When a Li4Ag2PbBi(11-20) slab [R3m] (11.8 Å thin film) is calculated with DFT (PBEsol), the work function is 4.01 eV.

When a film, in (110) orientation, of PdHg (~11 Å thick, outermost Hg replaced by In) is calculated with DFT-LDA, the work function is 4.74 eV.

When a hexagonal close-packed yttrium(10-11) slab (8.2 Å thin film) is calculated with DFT (PBEsol), the work function is 3.21 eV. Experimentally, Y (P63/mmc) has a work function of 3.1 eV (photoelectric measurement).

We ran WC on a rhombohedral vanadium(III) oxide(0001) slab (7.2 Å thin film) and found that its work function is 2.86 eV. In the lab, V2O3 (R-3c) shows a work function of 4.9 eV (photoemission spectroscopy).

When a TiZnTe4(100) slab [P2/m] (5.9 Å thin film) is calculated with DFT (PBEsol), the work function is 5.18 eV.

When a TiVSi4(110) slab [F222] (4.1 Å thin film) is calculated with DFT (PBE), the work function is 3.95 eV.

We ran DFT (PBEsol) on the (010) surface of W3Mo2 [Fmmm] (4.4 Å film) and found that its work function is 4.58 eV.

When the (11-20) surface of VTaC2 [R-3m] (7.7 Å film) is calculated with DFT (PBE), the work function is 4.06 eV.

When a Ti3CN2(10-10) slab [P-3m1] (10.4 Å thin film) is calculated with DFT (PBEsol), the work function is 3.86 eV.

We ran DFT (PBE) on the (11-20) surface of delafossite PdCoO2 [R-3m] (7.2 Å film) and found that its work function is 4.68 eV. Measurements on PdCoO2 (R-3m) find a work function of 7.8 eV (single crystal, (0001) face, scanning tunnelling microscopy).

When a TiRu2Cu(110) slab [P4/mmm] (6.5 Å thin film) is calculated with PW91, the work function is 4.77 eV.

When a free-standing 2D crystal of C4As3PTe2 is calculated with DFT (PBE) (remark: doubtful), the work function is 4.56 eV.

We ran DFT (PBE) on the (10-10) surface of NbC [P63/mmc] (6.4 Å film) and found that its work function is 3.89 eV. As measured, NbC (Fm-3m) has a work function of 4.1 eV.

When a (111)-oriented surface of NiSi2 (nickel disilicide) [Fm-3m] (15.6 Å thin film) is calculated with DFT-LDA, the work function is 4.75 eV. As measured, NiSi2 (Fm-3m) has a work function of 5.03 eV.

When a TaAl12(001) slab [Im-3] (11.5 Å thin film) is calculated with r2SCAN meta-GGA, the work function is 4.19 eV.

We ran DFT (PBEsol) on a (110) film of Au5Ag (about 8 Å thick ({210} on the underlying cubic axes), with Ni for the outermost Au) and found that its work function is 4.78 eV.

When a C49 titanium disilicide(001) slab [Cmcm] (3.6 Å thin film) is calculated with BLYP, the work function is 3.74 eV. Measurements on TiSi2 (Fddd) find a work function of 3.95 eV.

We ran r2SCAN meta-GGA on a (100)-oriented surface of AgInSe2 (silver indium selenide) [P4/nmm] (3.9 Å thin film) and found that its work function is 4.37 eV.

We ran DFT (PBEsol) on a film, in (11-20) orientation, of BaSi2 (barium disilicide) (~10 Å thick, outermost Ba replaced by Sc) and found that its work function is 4.68 eV.

When the (10-10) surface of V3CN2 [P-3m1] (10.1 Å film) is calculated with DFT-LDA, the work function is 4.64 eV.

We ran DFT-LDA on a (110)-oriented surface of CuTe (copper monotelluride) [Fm-3m] (5.7 Å thin film) and found that its work function is 4.95 eV.

When the (100) surface of ScNi2Si2 [I4/mmm] (7.6 Å film) is calculated with DFT (PBE), the work function is 4.43 eV.

When a ZrWGe2Si2(010) slab [Amm2] (9.5 Å thin film) is calculated with PW91, the work function is 3.94 eV.

We ran r2SCAN meta-GGA on a free-standing 2D crystal of SnCuO2 [P4mm] (2 layers thick) (remark: doubtful) and found that its work function is 5.35 eV.